Computed values

AM05 predicts that InGaN2 [P3m1] (+3% biaxial strain in the (11-20) plane) has an energy relative to the unstrained cell of 20.15 meV/atom and a mean in-plane stress, positive in tension of 7.673 GPa. DFT (PBE) gives cubic STO (+1% isotropic strain within the (001) plane) a volume of 12.4 Å³ per atom. Measurements on unstrained SrTiO3 (Pm-3m) find a volume of 11.91 Å³/atom (diffraction). revPBE gives orthorhombic Cd₂InP [Cmcm] a density of states within about 0.2 eV of the Fermi level of 0.240 states/eV per atom. GFN1-xTB (tight binding) predicts that tetragonal Ga₄AlP₂As₃ [I4̄m2] has a shear modulus (Hill average) of 33.26 GPa, a Young's modulus (Hill average) of 84.57 GPa, an elastic constant C11 of 112.4 GPa, an elastic constant C12 of 26.84 GPa, an elastic constant C13 of 46.26 GPa and an elastic constant C33 of 91.48 GPa. DFT (PBEsol) gives MnFe2Si [Fm-3m] a bulk modulus of 265 GPa. DFT (PBE) predicts that LaYCr2O6 [R3] has a volume of 11.6 Å³ per atom. DFT (PBE) gives Zr3CN2 [C2/m] a density of states within about 0.4 eV of the Fermi level of 0.293 states/eV per atom. MACE-MPA-0 (machine-learned potential) predicts that EuPdCdZn [F-43m] has a formation energy of -0.37 eV per atom. MACE-MPA-0 (machine-learned potential) gives orthorhombic SnSi₅ [Imm2] (under 1.5 GPa) a lowest optical phonon at the zone centre (negative if imaginary) of 103.3 cm⁻¹. DFT (LDA) gives B2 NiGa [Pm3̄m] a volume of 11.5 Å³ per atom. Experimentally, it has a volume of 12.02 Å³/atom (diffraction). PW91 gives theta-aluminum oxide a lowest optical phonon at the zone centre (negative if imaginary) of 176.8 cm⁻¹. DFT (LDA) predicts that monoclinic Y₄AsO₄Cl [P2/m] (uniaxial strain ε = +1% along [010]) has a volume of 16.3 Å³ per atom. DFT (PBEsol) predicts that orthorhombic VNbO₄ [Cmmm] (uniaxial strain ε = -1.2% along [100]) has a lattice constant a of 6.490 Å, a lattice constant b of 6.652 Å, a lattice constant c of 2.973 Å, a density of 5.379 g/cm³, a mean distance to the nearest neighbour of 1.966 Å and a shortest distance from Nb to its first shell of neighbours of 1.976 Å. hybrid DFT (HSE06) gives stannite copper cadmium tin selenide (-0.8% isotropic strain within the (001) plane) a calculated smallest direct gap of 0.610 eV. Experimentally, unstrained Cu2CdSnSe4 (tetragonal, I-42m) has a band gap of 0.89 eV. GW (G0W0@PBE) gives orthorhombic ZrSiO₄ (zirconium silicate) [Cmmm] a calculated smallest direct gap of 3.115 eV. DFT (LDA) gives trigonal WMoS₃Se [P3m1] (under biaxial strain of +1.6% in the (0001) plane, other dimensions fixed) an energy relative to the unstrained cell of 7.450 meV/atom and a mean in-plane stress, positive in tension of 4.426 GPa.